compound; space group; system; expt.; method; remark; ρ(300 K) [μΩ·cm]
NiAs-type SnCu; P63/mmc; -1.2% biaxial strain in the (0001) plane; -; DFT (PBEsol); -; 5.2
C15 yttrium dialuminide; -; -; -; r2SCAN meta-GGA; doubtful; 28.9
rock-salt hafnium monocarbide; Fm-3m; -; resistivity 40 μΩ cm (ceramic); DFT (PBEsol); -; 13.5
B1 scandium monosulfide; -; -; resistivity 20 μΩ cm (300 K); r2SCAN meta-GGA; -; 34.3
Ti1 W2; P-3m1; -; -; DFT (PBEsol); -; 14.5
fcc iridium; Fm-3m; -; resistivity 4.9 μΩ cm (fcc); DFT (PBEsol); -; 4.3
V (vanadium); Im-3m; +0.5% uniaxial strain along [001]; unstrained V (Im-3m): resistivity 19.6 μΩ cm (electrical conductivity); DFT (PBEsol); -; 23.9
Mo1 Nb1 P3 Ta1; P-6; -; -; DFT (PBEsol); -; 17.6